DFT results

The point defect $\mathrm{Ge_{Si}}$ in strontium disilicide (SrSi$_2$) [#212] (substituted fraction x = 1/16) was studied in r2SCAN, where its a-axis lattice constant equals 6.557 Å, its avg. dopant–NN distance (3 neighbors) equals 2.461 Å and its relative change in volume per atom equals 0.586 %.

As measured, Ag2GeS3 (Cmc21) has a = 11.788, b = 7.075, c = 6.343 Å (300 K, synchrotron powder XRD, on the paper's own axes). Ag$_2$GeS$_3$ [#36] was studied in r2SCAN, where its a-axis lattice constant equals 11.82 Å, its b equals 7.039 Å and its unit-cell parameter c equals 6.451 Å.

Sc$_3$GaAl$_2$N$_6$ [#156] was studied in r2SCAN, where its a-axis lattice constant equals 3.309 Å and its unit-cell parameter c equals 15.84 Å.

The point defect $\mathrm{Lu_{Sc}}$ in LaScP [#139] (substituted fraction x = 1/10) was studied in r2SCAN, where its a-axis lattice constant equals 4.250 Å, its unit-cell parameter c equals 15.83 Å, its avg. dopant–NN distance (8 neighbors) equals 2.949 Å and its relative change in volume per atom equals 0.622 %.

The point defect $\mathrm{Sb_{Ge}}$ (next to 2 Ge and 2 Sn) in ordered Sn$_{1.5}$Ge$_{2.5}$C [#44] (substituted fraction x = 1/25) was studied in r2SCAN, where its a-axis lattice constant equals 3.873 Å, its b equals 3.930 Å, its unit-cell parameter c equals 28.17 Å, its avg. dopant–NN distance (4 neighbors) equals 2.682 Å and its relative change in volume per atom equals 1.203 %.

When NbI5 (P21/c) is measured, a = 10.58, b = 6.58, c = 13.88 Å (on the paper's own axes). NbI5 [P21/c] was studied in r2SCAN+D3(BJ), where its a-axis lattice constant equals 10.76 Å, its b equals 6.508 Å, its unit-cell parameter c equals 14.10 Å and its cell angle beta (conventional cell) equals 109.8 °.

The point defect $\mathrm{Ru_{Fe}}$ in magnesium ferrite (MgFe$_2$O$_4$) [#10] (substituted fraction x = 1/8) was studied in PBEsol, where its a-axis lattice constant equals 5.112 Å, its b equals 3.106 Å, its unit-cell parameter c equals 5.232 Å, its avg. dopant–NN distance (4 neighbors) equals 1.955 Å and its relative change in volume per atom equals 0.498 %.

Ba2CrO3F [P4/nmm] was studied in HSE06, where its a-axis lattice constant equals 3.978 Å, its unit-cell parameter c equals 13.76 Å, its density equals 6.006 g cm⁻³, its mean nearest-neighbor separation equals 2.248 Å and its shortest interatomic distance equals 1.879 Å.

Within PBEsol, a film with its surfaces parallel to the (100) planes of AuIn$_3$ (around 10 Å in thickness) is found to have an a-axis lattice constant of 5.877 Å, a b of 9.134 Å, a mean nearest-neighbor separation of 2.807 Å and an out-of-plane distance between the outermost atoms of 8.361 Å.

Within PBEsol, the point defect $\mathrm{Lu_{Ba}}$ in rhombohedral barium bismuth oxide [#148] (substituted fraction x = 1/6) is found to have an a-axis lattice constant of 6.103 Å, a unit-cell parameter c of 15.18 Å, an avg. dopant–NN distance (3 neighbors) of 2.188 Å and a relative change in volume per atom of -0.303 %.

Within PBEsol, Hf4ZrCo5 [P4/mmm] is found to have an a-axis lattice constant of 3.119 Å, a unit-cell parameter c of 15.64 Å, a density of 12.00 g cm⁻³, a mean nearest-neighbor separation of 2.694 Å and a shortest interatomic distance of 2.681 Å.

Within r2SCAN, Au2AgIn2Sn [P-4m2] is found to have an a-axis lattice constant of 4.680 Å, a unit-cell parameter c of 6.343 Å, a density of 10.16 g cm⁻³, a mean nearest-neighbor separation of 2.825 Å and an avg. distance from Au to its 8 NNs of 2.827 Å.

Within r2SCAN, In$_2$NAs [#26] is found to have an a-axis lattice constant of 3.908 Å, a b of 6.791 Å and a unit-cell parameter c of 6.397 Å.

Within PBEsol, Y substituting for Sm in KSmS2 [R-3m] (1 in 7) is found to have an a-axis lattice constant of 4.093 Å, a unit-cell parameter c of 21.60 Å, an avg. dopant–NN distance (6 neighbors) of 2.743 Å and a relative change in volume per atom of -0.599 %.

The point defect $\mathrm{Cl_{S}}$ (site 5 of 7) in Mg$_4$Zn$_4$S$_7$Se [#6] (substituted fraction x = 1/14) was studied in r2SCAN, where its a-axis lattice constant equals 6.885 Å, its b equals 3.933 Å, its unit-cell parameter c equals 12.87 Å, its avg. dopant–NN distance (4 neighbors) equals 2.829 Å and its relative change in volume per atom equals 1.283 %.

Within HSE06, P substituting for N (site 3 of 3) in Zn3WN4 [Pmn21] (6.25% P) is found to have an a-axis lattice constant of 6.616 Å, a b of 5.728 Å, a unit-cell parameter c of 5.379 Å, an avg. dopant–NN distance (4 neighbors) of 2.286 Å and a relative change in volume per atom of 3.644 %.

In the lab, Zr5Sn3 (P63/mcm) shows a = 8.46, c = 5.78 Å (D8_8 type, single crystal, X-ray diffraction). Zr$_5$Sn$_3$ [#193] was studied in r2SCAN, where its a-axis lattice constant equals 8.515 Å and its unit-cell parameter c equals 5.806 Å.

Within r2SCAN, the point defect $\mathrm{Ni_{Pt}}$ in Ir$_3$Pt [#123] (substituted fraction x = 1/8) is found to have an a-axis lattice constant of 2.724 Å, a unit-cell parameter c of 7.737 Å, an avg. dopant–NN distance (12 neighbors) of 2.726 Å and a relative change in volume per atom of -0.862 %.

The point defect $\mathrm{Ge_{As}}$ in NaCl-type indium monoarsenide (substituted fraction x = 1/16) was studied in r2SCAN, where its a-axis lattice constant equals 5.690 Å, its avg. dopant–NN distance (6 neighbors) equals 2.891 Å and its relative change in volume per atom equals 0.312 %.

ZrTiCSe [#186] was studied in r2SCAN, where its a-axis lattice constant equals 3.380 Å and its unit-cell parameter c equals 12.10 Å.

TiTa$_2$NbMo$_4$ [#166] was studied in r2SCAN, where its a-axis lattice constant equals 4.533 Å, its unit-cell parameter c equals 22.14 Å, its density equals 11.21 g cm⁻³, its mean nearest-neighbor separation equals 2.755 Å and its shortest interatomic distance equals 2.740 Å.

Sr$_2$Pd$_4$ZnSi$_3$ [#115] was studied in r2SCAN, where its a-axis lattice constant equals 4.355 Å and its unit-cell parameter c equals 9.883 Å.

Within r2SCAN, Au7Al3 [P63mc] is found to have an a-axis lattice constant of 8.325 Å and a unit-cell parameter c of 5.886 Å.

Within r2SCAN, the point defect $\mathrm{Ca_{Mg}}$ in MgLa$_2$MnO$_6$ [#148] (substituted fraction x = 1/4) is found to have an a-axis lattice constant of 5.567 Å, a unit-cell parameter c of 13.39 Å, an avg. dopant–NN distance (6 neighbors) of 2.184 Å and a relative change in volume per atom of 2.906 %.